Q: What does PET-OMat-S (machine-learned potential) give for Ga1 Ir1 Mn1 (I4mm, tetragonal) (remark: not the ground state)?
A: The bulk modulus is 221 GPa.

Q: What does r2SCAN+rVV10 give for At2 Cs2 K1 Na1 O1 (Immm, orthorhombic) (remark: doubtful)?
A: The hole mass (harmonic mean over directions) is 2.536 m_e.

Task: estimate the vdW-DF-cx result for Ag1 In1 Sn1 Ti1 (Pmmm, orthorhombic).
Answer: density of states within about 0.2 eV of the Fermi level 0.510 states/eV per atom and mean Fermi velocity 4.376 10⁵ m/s

Task: estimate the GGA-PBEsol result for Ga2 Ge1 N4 Zn1 (I$\bar{4}$2m, tetragonal).
Answer: calculated smallest direct gap 1.655 eV
Experimentally, Ga2 Ge1 N4 Zn1 (alloy, P63mc) has a band gap of 3.02 eV.

Q: What does r²SCAN give for Al1 N2 Sc1 (Pmmn, orthorhombic)?
A: The lattice constant a is 3.007 Å, the lattice constant b is 4.382 Å, the lattice constant c is 6.020 Å, the density is 4.185 g/cm³, the mean distance to the nearest neighbour is 2.075 Å and the shortest distance from N to its first shell of neighbours is 2.025 Å.

Task: estimate the PBEsol+DMFT result for Ir1 Ru1 Si2 (Pmn2$_{1}$, orthorhombic).
Answer: largest lasting moment of a d shell in the paramagnet 0.055 μB, largest instantaneous moment of a d shell 1.406 μB and mass enhancement of the quasiparticles 1.060

Q: What does optB86b-vdW give for lead(IV) fluoride (I4/mmm, tetragonal) ((001) plane strained biaxially by +1.5%, remaining dimensions unchanged)?
A: The calculated smallest direct gap is 2.100 eV.

Task: estimate the r²SCAN result for SrAlGaPo4 (I222).
Answer: mean distance from Ga to its 4 nearest neighbours 2.747 Å

Task: estimate the GGA-PBEsol result for Ga1 P1 S1 Se3 (P1, triclinic).
Answer: bulk modulus 22 GPa

Task: estimate the PET-OMat-S (machine-learned potential) result for Mg1 O3 V1 (Cmcm, orthorhombic) (remark: without LO-TO splitting).
Answer: highest zone-center phonon frequency 950 cm⁻¹

Q: What does DFT-LDA give for Hg7 S4 Te3 (R3m, rhombohedral)?
A: The calculated band gap is 0.00 eV.

Q: What does OFR2 give for NiRhF6 (R-3) (on the lattice of ZnRhF6)?
A: The largest spin moment on one atom is 1.733 μB.